{"compound": "C20H17N3O3", "space_group": "P1", "system": "at 1 GPa", "experimental value": "C20H17N3O3 (P1) at ambient pressure: volume = 10.45 Å³/atom (293 K, diffraction)", "method": "HSE06+D3(BJ)", "remark": "doubtful: the cell isn't fully relaxed", "volume per atom [Å³/atom]": 9.0}
{"compound": "Ni-Au-Sn compound Ni9AuSn2", "space_group": "No. 123", "method": "PET-OMat-S (machine-learned potential)", "volume per atom [Å³/atom]": 12.8}
{"compound": "Ti5SSe8Te", "space_group": "P3m1", "method": "r²SCAN+D3(BJ)", "volume per atom [Å³/atom]": 22.0}
{"compound": "Mg-Hf-Rh compound Mg3HfRh8", "space_group": "No. 156", "method": "DFT-PBEsol", "volume per atom [Å³/atom]": 15.6}
{"compound": "Ti-Co-Ni compound TiCo3Ni5", "space_group": "No. 44", "method": "DFT-PBEsol", "volume per atom [Å³/atom]": 10.8}
{"compound": "Ta-Nb-Ga compound Ta4NbGa3", "space_group": "No. 139", "method": "DFT-r2SCAN", "volume per atom [Å³/atom]": 16.8}
{"compound": "Cu3Ga2Sb (copper gallium antimonide)", "space_group": "No. 123", "method": "PET-OMAD-S (machine-learned potential)", "remark": "doubtful: it relaxed to a cell whose proportions differ from the given one's by over 8%", "volume per atom [Å³/atom]": 15.3}
{"compound": "W-V-Mn compound W3VMn8", "space_group": "No. 156", "system": "+2.4% biaxial strain in the (0001) plane", "method": "PET-MAD-S 1.6 (machine-learned potential)", "volume per atom [Å³/atom]": 12.1}
{"compound": "W3Se2Te4", "space_group": "P-6m2", "system": "+2% biaxial strain in the (0001) plane", "method": "rev-vdW-DF2", "volume per atom [Å³/atom]": 25.4}
{"compound": "Cu2HgSnTe4", "space_group": "I-42m", "system": "+3% biaxial strain in the (100) plane", "method": "optPBE-vdW", "volume per atom [Å³/atom]": 32.5}
{"compound": "Hf-Pd-Ag-Al compound HfPdAgAl", "space_group": "No. 216", "method": "DFT-PBEsol", "volume per atom [Å³/atom]": 16.6}
{"compound": "wurtzite AlP", "space_group": "P63mc", "method": "CHGNet 0.3.0 (machine-learned potential)", "volume per atom [Å³/atom]": 20.9}
{"compound": "Mo-Ni-Ga compound MoNi2Ga", "space_group": "No. 123", "method": "MS0", "volume per atom [Å³/atom]": 12.2}
{"compound": "MoAlO2 (molybdenum aluminum oxide)", "space_group": "No. 166", "system": "at 8 GPa", "method": "DFT-r2SCAN", "volume per atom [Å³/atom]": 10.6}
{"compound": "Al6Pb4O12Te", "space_group": "No. 217", "method": "DFT-r2SCAN", "volume per atom [Å³/atom]": 18.1}
{"compound": "Ti3Fe2Pd", "space_group": "P4/mmm", "system": "+2% biaxial strain in the (001) plane", "method": "DFT-PBEsol", "volume per atom [Å³/atom]": 13.5}
{"compound": "V-Hg compound VHg2", "space_group": "No. 139", "method": "DFT-PBEsol", "volume per atom [Å³/atom]": 18.0}
{"compound": "WTeO6", "space_group": "No. 65", "system": "-1.6% biaxial strain in the (100) plane", "method": "DFT-PBEsol", "volume per atom [Å³/atom]": 14.2}
{"compound": "La-Zn-Al compound LaZnAl", "space_group": "No. 186", "method": "PET-OMat-S (machine-learned potential)", "volume per atom [Å³/atom]": 24.0}
{"compound": "Ti-Nb compound TiNb4", "space_group": "No. 12", "system": "-1.6% uniaxial strain along [100]", "method": "r²SCAN+rVV10", "volume per atom [Å³/atom]": 17.6}
{"compound": "ordered Hf0.5Ti0.5As0.5Sb0.5", "space_group": "No. 156", "system": "P3m1 order with 38% unlike pairs", "method": "PET-OMAD-S (machine-learned potential)", "volume per atom [Å³/atom]": 19.9}
{"compound": "C10H14O4Pt", "space_group": "No. 2", "system": "-2.4% biaxial strain in the (001) plane", "experimental value": "unstrained C10H14O4Pt (P-1): volume = 9.54 Å³/atom (200 K, diffraction)", "method": "rVV10", "volume per atom [Å³/atom]": 8.9}
{"compound": "CAl4Cl6O", "space_group": "No. 160", "method": "HSE06+D3", "volume per atom [Å³/atom]": 27.4}
{"compound": "Ta-Ni-Cd compound TaNi6Cd", "space_group": "No. 123", "system": "-1% biaxial strain in the (001) plane", "method": "DFT-PBEsol", "volume per atom [Å³/atom]": 12.0}
{"compound": "Fr2AgCl6 (francium silver chloride)", "space_group": "No. 225", "system": "at 4.5 GPa", "method": "DFT-PBEsol", "volume per atom [Å³/atom]": 24.5}
{"compound": "Ru-Cu-Al compound RuCu3Al3", "space_group": "No. 160", "method": "DFT-r2SCAN", "volume per atom [Å³/atom]": 13.4}
{"compound": "ordered Nb2Al0.5Ga0.5", "space_group": "No. 65", "method": "DFT-PBEsol", "volume per atom [Å³/atom]": 16.9}
{"compound": "C7H10O5", "space_group": "No. 4", "system": "at 1.5 GPa", "experimental value": "C7H10O5 (P21) at ambient pressure: volume = 9.03 Å³/atom (100 K, diffraction)", "method": "rVV10", "volume per atom [Å³/atom]": 8.0}
{"compound": "LaZn3Al", "space_group": "I4mm", "system": "at 4 GPa", "method": "DFT-r2SCAN", "volume per atom [Å³/atom]": 18.8}
{"compound": "YMnB4 (yttrium manganese boride)", "space_group": "No. 55", "method": "DFT-PBE", "volume per atom [Å³/atom]": 9.6}
{"compound": "Mg4Zn3O7 (magnesium zinc oxide)", "space_group": "No. 166", "system": "R-3m order with 29% unlike pairs", "method": "BLYP", "volume per atom [Å³/atom]": 10.2}
{"compound": "CuGa4AlTe8", "space_group": "P-42m", "system": "-3% uniaxial strain along [001]", "method": "DFT-r2SCAN", "volume per atom [Å³/atom]": 30.1}